LaCr2BO6 (R32) was studied in DFT-PBE, where its maximum site-projected spin moment equals 2.546 μB. Within DFT-PBEsol, Ni3TeO6 (nickel orthotellurate) (R3) is found to have a maximum site-projected spin moment of 1.499 μB. In the lab, it shows an ordered moment of 1.93 μB (for Ni, taken as equal on the three Ni sites, at 1.5 K, by neutron diffraction, on a powder). Ni2ZnO4 (I4_1/a) (on the lattice of Cu2ZnO4) was studied in HSEsol, where its maximum site-projected spin moment equals 0.882 μB. Within DFT-HSE06, FeNiP2S6 (C2) is found to have a maximum site-projected spin moment of 3.515 μB.